cubic Cr3Pd (No. 223)
functional: r2SCAN
bulk modulus: 257 GPa

tetragonal RhNi4 (No. 87)
functional: PBEsol
bulk modulus: 236 GPa

Hf3ZrFe4Cu2 (P1)
functional: PET-OMat-S (machine-learned potential)
bulk modulus: 146 GPa

monoclinic GeTe (No. 4)
functional: r2SCAN+D3(BJ)
bulk modulus: 25 GPa
experimental value: GeTe (R3m): bulk modulus = 36.7 GPa (resonant ultrasound spectroscopy at room temperature)

tetragonal BaLa3 (No. 123)
functional: PBEsol
bulk modulus: 20 GPa

tetragonal BaSrPt2Al12 (No. 139)
functional: PET-MAD-S 1.6 (machine-learned potential)
bulk modulus: 77 GPa

La3Pt3InGa2 (Amm2)
functional: MACE-MPA-0 (machine-learned potential)
bulk modulus: 89 GPa

monoclinic AgCuGa2Te2Se2 (No. 5)
functional: HSE06
bulk modulus: 52 GPa